Q: What does rev-vdW-DF2 give for CoPdSn6 (space group R-3) (on the lattice of CoCuSn6)?
A: The average DOS within approximately ±0.2 eV of the Fermi level is 0.619 states/eV per atom.

Task: estimate the DFT-LDA result for Pb2SnTiO6 (space group P4mm, #99).
Answer: computed lowest direct band-gap energy E_dir 2.217 eV

Q: What does revTPSS give for Hf7AlN2 (space group Fm-3m, #225) (using the Ti7AlN2 cell parameters)?
A: The computed Eg is 0.00 eV.

Q: What does HSE06 hybrid DFT give for YAlO2S (space group P4mm, #99)?
A: The computed lowest direct band-gap energy E_dir is 4.681 eV and the median ħω of optical transitions is 9.495 eV.

Task: estimate the HSE06 hybrid DFT result for Au2CoSn (space group F-43m, #216).
Answer: computed Eg 0.00 eV

Task: estimate the r2SCAN+rVV10 result for Kr (space group P63/mmc, #194).
Answer: computed Eg 7.98 eV
In the lab, Kr (Fm-3m) shows a band gap of 11.59 eV.

Task: estimate the PET-OMat-S (machine-learned potential) result for Fe6CoGe (space group P4/mmm, #123).
Answer: single-crystal elastic constant C44 113.2 GPa, Poisson's ratio (Voigt–Reuss–Hill average) 0.299, polycrystalline longitudinal sound velocity 5.286 km s⁻¹, isotropic aggregate VS 2.830 km s⁻¹ and θD^el 414.6 K

Task: estimate the r2SCAN meta-GGA result for Li4Zn3 (space group I4/mmm, #139).
Answer: E_form -0.12 eV/atom

Q: What does DFT (PBEsol) give for Ni2MnSb (space group Pm-3m, #221) (-3.6% (001) biaxial strain, out-of-plane dimension fixed)?
A: The average DOS within approximately ±0.4 eV of the Fermi level is 0.571 states/eV per atom, the spin polarisation near the Fermi level is 0.62 %, the largest local spin magnetic moment μ_spin is 3.384 μ_B, the elastic strain energy is 38.21 meV atom⁻¹ and the mean biaxial stress (tension positive) is -13.39 GPa.

Task: estimate the DFT (PBEsol) result for Ru4NiPt3Al8 (space group I4/mmm, #139).
Answer: average DOS within approximately ±0.4 eV of the Fermi level 0.217 states/eV per atom

Task: estimate the MACE-MPA-0 (machine-learned potential) result for ZrPd2PtSi4 (space group Pm, #6).
Answer: bulk modulus B0 122 GPa

Task: estimate the r2SCAN meta-GGA result for YMn3Ga9 (space group C2/m, #12) (uniaxial strain ε = +1.5% along [001]).
Answer: net magnetic moment μ 0.67 Bohr magnetons per atom

Task: estimate the DFT (PBEsol) result for Ti3Ru (space group Fm-3m, #225) (at 10 gigapascals).
Answer: average DOS within approximately ±0.2 eV of the Fermi level 1.642 states/eV per atom, mean magnitude of the group velocity on the Fermi surface 3.334 10⁵ m/s and largest local spin magnetic moment μ_spin 0.000 μ_B

Q: What does r2SCAN meta-GGA give for Ba3Fe2SnO9 (space group P-3m1)?
A: The cell volume per atom is 12.9 Å^3/atom.

Task: estimate the r2SCAN+D3(BJ) result for C6H8Cl6Cu2N4 (space group P-1, #2) ((001) plane strained biaxially by -2.4%) (remark: not the ground state; doubtful).
Answer: CBM effective mass 2.91 m_0

Task: estimate the HISS result for Ga8C4S2TeSe (space group Imm2, #44) (using the Sc8C4S2TeSe cell parameters).
Answer: computed Eg 0.00 eV